formula  symmetry  case  method  volume [Å^3/atom]  measured
ordered Ga0.75In0.125Al0.125N  P-42m, No. 111  -  PBEsol  11.7  -
LiIO3  P63  +2% biaxial strain in the (0001) plane  PBE  14.5  unstrained LiIO3 (P63): volume 13.44 Å³/atom (diffraction)
SnCdO2  P4mm  at 4.5 GPa  LDA  14.4  -
fcc Ag  -  under 2 GPa  PBE  17.4  Ag (Fm-3m) at ambient pressure: volume 16.87 Å³/atom (diffraction)
GeBiSbTe4  I-4m2, No. 119  -  vdW-DF-C09  32.6  -
Zn3P2O8  C2/c  -  PBE  13.8  volume 12.80 Å³/atom (diffraction)
barium ruthenium niobium oxide (Ba2RuNbO6)  P4/mmm, No. 123  -  PBE  13.6  -
La2WO6  I-42m  -  PET-OMAD-S (machine-learned potential)  17.0  La2WO6 (Pmn21): volume 15.04 Å³/atom (298 K, diffraction)
Li2CuO2  C2/c  -1% uniaxial strain along [100]  LDA  9.5  unstrained Li2CuO2 (Immm): volume 9.85 Å³/atom (diffraction)
PdNiAgIn2 intermetallic  P3m1, No. 156  (0001) plane strained biaxially by -0.75%  MACE-MPA-0 (machine-learned potential)  18.6  -
ZrSi6C7  R3m  -  MACE-MPA-0 (machine-learned potential)  11.3  -
ordered Ta0.125Nb0.875N  Fmm2, No. 42  uniaxial strain ε = -1% along [001]  PET-MAD-S 1.6 (machine-learned potential)  10.9  -
manganese tin oxide (Mn3SnO)  P-4m2, No. 115  -  optB88-vdW  14.5  -
ordered AlAs0.5Sb0.5  P-4m2, No. 115  -  SevenNet-0+D3(BJ) (machine-learned potential)  25.6  -
tantalum niobium vanadium nitride (Ta3Nb2VN6)  P-6, No. 174  uniaxial strain ε = -1% along [0001]  PBE  11.1  -
PdSn4 intermetallic  Ccce, No. 68  -  PET-OMat-S (machine-learned potential)  24.9  volume 23.55 Å³/atom (diffraction)
SnMgTiTe4  R3m  -  rVV10  30.5  -
CdP2O6  C2/c, No. 15  -  MACE-MPA-0 (machine-learned potential)  13.6  CdP2O6 (Pbca): volume 12.86 Å³/atom (diffraction)
hexagonal Ag2O  -  (0001) plane strained biaxially by +4.5%  PET-MAD-S 1.6 (machine-learned potential)  14.7  unstrained Ag2O (Pn-3m): volume 17.98 Å³/atom (diffraction)
manganese vanadium carbide (MnVC2)  Amm2, No. 38  -  PBEsol  7.9  -
RuCoIrSi6  Imm2  -  PBE  14.3  -
hexagonal-diamond Ge  -  (10-10) plane strained biaxially by +2.4%  PBEsol  23.7  unstrained Ge (Fd-3m): volume 22.63 Å³/atom (298 K, diffraction)
ordered Sc0.375In0.25Al0.375N  Cm, No. 8  Cm ordered phase, 50% dissimilar pairs  PET-OMAD-S+D3(BJ) (machine-learned potential)  10.3  -
cubic PbTiO3  Pm-3m  started as Pmmm  TPSS  12.2  PbTiO3 (P4mm): volume 12.68 Å³/atom (298 K, diffraction)
calcium lanthanum tin oxide (CaLaSn2O6)  R32, No. 155  -  LDA  13.4  -
Zr3Ga2 intermetallic  P4/mbm, No. 127  (001) plane strained biaxially by +1.5%  PBEsol  19.5  unstrained Zr3Ga2 (P4/mbm): volume 19.94 Å³/atom (diffraction)
rhombohedral Bi  R-3m, No. 166  under 3 GPa  PBE  34.0  Bi (R-3m) at ambient pressure: volume 35.38 Å³/atom (diffraction)
YAg5  P6/mmm  -  AM05  19.9  -
pyrochlore Mn2Y2O7  -  -  PBEsol  10.9  volume 11.06 Å³/atom (298 K, diffraction)
AgCuH2O2  P-4m2  -  PBE  10.4  -
ordered MoS0.5Se0.25Te1.25  P3m1, No. 156  -  rev-vdW-DF2  22.7  -
PdSbI  Pca21, No. 29  (001) plane strained biaxially by -4.5%  rev-vdW-DF2  26.3  -